DFT results

Calculations on N$_{2}$H$_{8}$ThW$_{6}$S$_{14}$Cl$_{14}$ [R$\bar{3}$] with HSE06+D3 yield an average volume per atom of 20.0 Å3/atom. With r2SCAN, we obtain for LiCuSb [F-43m] an average volume per atom of 18.1 Å3/atom. Calculations on Pb3In2Te3I2 [Cmcm] with r2SCAN yield an average volume per atom of 43.9 Å3/atom. With r2SCAN, we obtain for the Hf-Al compound HfAl$_{12}$ [P6$_{3}$/m] an average volume per atom of 16.4 Å3/atom. Calculations on NaCa3Hf4N8 [R-3m] with r2SCAN yield an average volume per atom of 12.9 Å3/atom. With r2SCAN, we obtain for barium tantalum oxide (Ba$_{4}$Ta$_{2}$O$_{9}$) [P321] an average volume per atom of 17.3 Å3/atom. In experiments on Ba4Ta2O9 (P63/m), the volume is 17.83 Å³/atom (diffraction). With r2SCAN+rVV10, we obtain for PbVO$_{4}$H [Pc] an average volume per atom of 14.0 Å3/atom. With r2SCAN, we obtain for K$_{2}$HfO$_{4}$ [C2/c] an average volume per atom of 16.5 Å3/atom.